Computed values

Crystal & Symmetry & Method & Remark & Result & measured \\
\hline
monoclinic Mg$_{2}$V$_{2}$IBr$_{7}$ & Cm & HSE06+D3(BJ) & not the ground state & VRH Poisson's ratio 0.258 & - \\
cubic MgHf$_{3}$N & Pm$\bar{3}$m & r2SCAN & - & VRH Poisson's ratio 0.296; longitudinal sound velocity v$_{l}$ (polycrystalline) 4.714 km s⁻¹; polycrystalline transverse sound velocity 2.537 km s⁻¹; θ$_{D}$ from elastic constants 324.7 K & - \\
tetragonal HfZrZn$_{2}$ & P4/mmm & PBEsol & - & VRH Poisson's ratio 0.311; longitudinal sound velocity v$_{l}$ (polycrystalline) 4.524 km s⁻¹; polycrystalline transverse sound velocity 2.367 km s⁻¹; θ$_{D}$ from elastic constants 303.3 K & - \\
cubic ScMoCr$_{4}$ & F$\bar{4}$3m & PBEsol & - & VRH Poisson's ratio 0.339; longitudinal sound velocity v$_{l}$ (polycrystalline) 6.721 km s⁻¹; polycrystalline transverse sound velocity 3.320 km s⁻¹; θ$_{D}$ from elastic constants 467.6 K & - \\
Re3Ga & Fm-3m & HISS & - & VRH Poisson's ratio 0.357; longitudinal sound velocity v$_{l}$ (polycrystalline) 5.215 km s⁻¹; polycrystalline transverse sound velocity 2.459 km s⁻¹; θ$_{D}$ from elastic constants 339.9 K & - \\
cubic TiRu$_{3}$C & Pm$\bar{3}$m & optB86b-vdW & - & VRH Poisson's ratio 0.241; longitudinal sound velocity v$_{l}$ (polycrystalline) 7.408 km s⁻¹; polycrystalline transverse sound velocity 4.327 km s⁻¹; θ$_{D}$ from elastic constants 610.4 K & - \\
cubic ScPdCu$_{4}$ & F$\bar{4}$3m & PET-OMat-S (machine-learned potential) & - & VRH Poisson's ratio 0.349; longitudinal sound velocity v$_{l}$ (polycrystalline) 4.754 km s⁻¹; polycrystalline transverse sound velocity 2.287 km s⁻¹; θ$_{D}$ from elastic constants 319.2 K & - \\
Ca2AuP & Fm-3m & PBEsol & - & VRH Poisson's ratio 0.257; longitudinal sound velocity v$_{l}$ (polycrystalline) 4.298 km s⁻¹; polycrystalline transverse sound velocity 2.459 km s⁻¹; θ$_{D}$ from elastic constants 290.7 K & - \\
cubic MgInF$_{6}$ & Fm$\bar{3}$m & LDA & - & VRH Poisson's ratio 0.367 & - \\
tetragonal Zr$_{4}$C$_{3}$N & P4/mmm & PBEsol & - & VRH Poisson's ratio 0.205; longitudinal sound velocity v$_{l}$ (polycrystalline) 8.399 km s⁻¹; polycrystalline transverse sound velocity 5.117 km s⁻¹; θ$_{D}$ from elastic constants 725.1 K & - \\
cubic Ba$_{2}$LaBiO$_{6}$ & Fm$\bar{3}$m & PBEsol & - & VRH Poisson's ratio 0.367; longitudinal sound velocity v$_{l}$ (polycrystalline) 4.811 km s⁻¹; polycrystalline transverse sound velocity 2.207 km s⁻¹; θ$_{D}$ from elastic constants 287.8 K & - \\
cubic Ba$_{2}$ScSnO$_{6}$ & Fm$\bar{3}$m & PBEsol & - & VRH Poisson's ratio 0.281; longitudinal sound velocity v$_{l}$ (polycrystalline) 6.125 km s⁻¹; polycrystalline transverse sound velocity 3.381 km s⁻¹; θ$_{D}$ from elastic constants 463.1 K & - \\
antiperovskite Mg$_{3}$NSb & - & PBEsol & - & VRH Poisson's ratio 0.193; longitudinal sound velocity v$_{l}$ (polycrystalline) 6.332 km s⁻¹; polycrystalline transverse sound velocity 3.904 km s⁻¹; θ$_{D}$ from elastic constants 505.3 K & - \\
cubic HfAuAl & F$\bar{4}$3m & PBEsol & - & VRH Poisson's ratio 0.297; longitudinal sound velocity v$_{l}$ (polycrystalline) 4.452 km s⁻¹; polycrystalline transverse sound velocity 2.391 km s⁻¹; θ$_{D}$ from elastic constants 293.1 K & - \\
hexagonal La$_{2}$CuZnSi$_{2}$ & P$\bar{6}$m2 & PBEsol & - & VRH Poisson's ratio 0.268; longitudinal sound velocity v$_{l}$ (polycrystalline) 4.932 km s⁻¹; polycrystalline transverse sound velocity 2.779 km s⁻¹; θ$_{D}$ from elastic constants 332.2 K & - \\
cubic Sc$_{3}$ZnO & Pm$\bar{3}$m & HSE06 & - & VRH Poisson's ratio 0.186; longitudinal sound velocity v$_{l}$ (polycrystalline) 7.113 km s⁻¹; polycrystalline transverse sound velocity 4.415 km s⁻¹; θ$_{D}$ from elastic constants 569.2 K & - \\
CaF2-type CoSi$_{2}$ & - & r2SCAN & - & VRH Poisson's ratio 0.311; longitudinal sound velocity v$_{l}$ (polycrystalline) 7.868 km s⁻¹; polycrystalline transverse sound velocity 4.117 km s⁻¹; θ$_{D}$ from elastic constants 591.0 K & Debye temperature 520 K (calorimetric, low-temperature specific heat) \\
cubic PtS$_{2}$ & Fd$\bar{3}$m & PBEsol & - & VRH Poisson's ratio 0.289; longitudinal sound velocity v$_{l}$ (polycrystalline) 3.591 km s⁻¹; polycrystalline transverse sound velocity 1.956 km s⁻¹; θ$_{D}$ from elastic constants 237.0 K & - \\
GaAs & - & PBEsol & - & VRH Poisson's ratio 0.243; theoretical Vickers hardness (H$_{v}$, empirical model) 6.529 GPa; longitudinal sound velocity v$_{l}$ (polycrystalline) 4.902 km s⁻¹; polycrystalline transverse sound velocity 2.858 km s⁻¹; θ$_{D}$ from elastic constants 333.4 K & Poisson's ratio 0.24, Knoop hardness 750 kgf/mm² (300 K), longitudinal speed of sound 5.24 km/s, transverse speed of sound 3.35 km/s (300 K), Debye temperature 346 K (zincblende, from elastic constants) \\
SrCaZnGa & F-43m & HSE06 & - & VRH Poisson's ratio 0.231; longitudinal sound velocity v$_{l}$ (polycrystalline) 3.906 km s⁻¹; polycrystalline transverse sound velocity 2.311 km s⁻¹; θ$_{D}$ from elastic constants 252.4 K & - \\
WMoRuCu & Pmm2 & PBEsol & - & VRH Poisson's ratio 0.351; longitudinal sound velocity v$_{l}$ (polycrystalline) 5.518 km s⁻¹; polycrystalline transverse sound velocity 2.643 km s⁻¹; θ$_{D}$ from elastic constants 367.6 K & - \\
rock-salt NaBr & Fm-3m & LDA & - & VRH Poisson's ratio 0.272; longitudinal sound velocity v$_{l}$ (polycrystalline) 3.595 km s⁻¹; polycrystalline transverse sound velocity 2.012 km s⁻¹; θ$_{D}$ from elastic constants 230.2 K & Poisson's ratio 0.26 (cubic, 293 K, polycrystal average from single-crystal data), longitudinal speed of sound 3.33 km/s (rock salt, 300 K, Hill average of single-crystal elastic constants, ultrasonic pulse), transverse speed of sound 1.885 km/s (298 K), Debye temperature 225 K (rocksalt, calorimetric, low-temperature limit) \\
CaHe2SnF6 & Fm-3m & PBEsol & - & VRH Poisson's ratio 0.317; longitudinal sound velocity v$_{l}$ (polycrystalline) 5.427 km s⁻¹; polycrystalline transverse sound velocity 2.807 km s⁻¹; θ$_{D}$ from elastic constants 379.0 K & - \\
trigonal BaSrZn$_{2}$Sn$_{2}$ & P$\bar{3}$m1 & PBEsol & - & VRH Poisson's ratio 0.215; longitudinal sound velocity v$_{l}$ (polycrystalline) 3.719 km s⁻¹; polycrystalline transverse sound velocity 2.242 km s⁻¹; θ$_{D}$ from elastic constants 241.1 K & - \\
CrMo2Rh6Pt3 & C2/m & PBEsol & - & VRH Poisson's ratio 0.269; longitudinal sound velocity v$_{l}$ (polycrystalline) 5.882 km s⁻¹; polycrystalline transverse sound velocity 3.308 km s⁻¹; θ$_{D}$ from elastic constants 454.4 K & - \\
cubic V$_{6}$PdSi & Pm$\bar{3}$ & r2SCAN & - & VRH Poisson's ratio 0.327; longitudinal sound velocity v$_{l}$ (polycrystalline) 6.815 km s⁻¹; polycrystalline transverse sound velocity 3.458 km s⁻¹; θ$_{D}$ from elastic constants 487.2 K & - \\
cubic KBaBi & F$\bar{4}$3m & PET-MAD-S 1.6 (machine-learned potential) & - & VRH Poisson's ratio 0.268; longitudinal sound velocity v$_{l}$ (polycrystalline) 2.715 km s⁻¹; polycrystalline transverse sound velocity 1.528 km s⁻¹; θ$_{D}$ from elastic constants 138.5 K & - \\
cubic Ba$_{4}$Zr$_{3}$PbO$_{12}$ & Im$\bar{3}$m & PBEsol & - & VRH Poisson's ratio 0.257; longitudinal sound velocity v$_{l}$ (polycrystalline) 6.290 km s⁻¹; polycrystalline transverse sound velocity 3.597 km s⁻¹; θ$_{D}$ from elastic constants 484.4 K & - \\
CuHf3N4 & Pm-3m & BEEF-vdW & - & VRH Poisson's ratio 0.264; longitudinal sound velocity v$_{l}$ (polycrystalline) 6.015 km s⁻¹; polycrystalline transverse sound velocity 3.404 km s⁻¹; θ$_{D}$ from elastic constants 501.4 K & - \\
cubic La$_{4}$As & Pm$\bar{3}$m & HSE06 & - & VRH Poisson's ratio 0.333; longitudinal sound velocity v$_{l}$ (polycrystalline) 3.401 km s⁻¹; polycrystalline transverse sound velocity 1.704 km s⁻¹; θ$_{D}$ from elastic constants 166.2 K & - \\
cubic MgHf$_{3}$C & Pm$\bar{3}$m & LDA & - & VRH Poisson's ratio 0.223; longitudinal sound velocity v$_{l}$ (polycrystalline) 5.141 km s⁻¹; polycrystalline transverse sound velocity 3.069 km s⁻¹; θ$_{D}$ from elastic constants 388.0 K & - \\
orthorhombic Nb$_{2}$WMo & Cmm2 & PBEsol & - & VRH Poisson's ratio 0.331; longitudinal sound velocity v$_{l}$ (polycrystalline) 5.499 km s⁻¹; polycrystalline transverse sound velocity 2.765 km s⁻¹; θ$_{D}$ from elastic constants 363.4 K & - \\